Computed values

## NpAu$_{2}$Sn$_{2}$ (I4/mmm, No. 139)
PBEsol+SOC results
remark: not the ground state
net spin moment: 0.77 μ_B/atom

## Hf$_{8}$NiCo$_{3}$ (P4/mmm, No. 123), under biaxial strain of +2.25% in the (001) plane, other dimensions fixed
PET-OMat-S (machine-learned potential) results
total energy per atom referenced to zero strain: 16.34 meV atom⁻¹
mean in-plane normal stress in the tension-positive convention: 6.330 GPa

## Rb2SCl4 (I4/mmm)
DFT-PBEsol results
volume per atom: 31.4 Å3/atom

## C$_{5}$H$_{3}$Cl$_{2}$HgI$_{2}$N (C2/c, No. 15)
MN12-SX results
theoretical energy gap: 3.17 eV

## Co (Im-3m, No. 229)
r2SCAN-L results
volume per atom: 10.9 Å3/atom
experiment: Co (Fm-3m): volume = 11.17 Å³/atom (diffraction)

## LaLi$_{3}$Al$_{2}$ (P6/mmm, No. 191), ε_[11-20] = +0.5%, uniaxial
DFT-PBEsol results
total energy per atom referenced to zero strain: -0.317 meV atom⁻¹
σ (uniaxial, tension positive): -0.892 GPa

## BaRuPtO$_{6}$ (P-31m, No. 162)
DFT (r2SCAN) results
formation energy: -1.40 eV per atom

## Ba$_{2}$PbTiO$_{6}$ (Fm-3m, No. 225), (001) biaxial strain, ε = +1%
PET-OMAD-S (machine-learned potential) results
volume per atom: 14.2 Å3/atom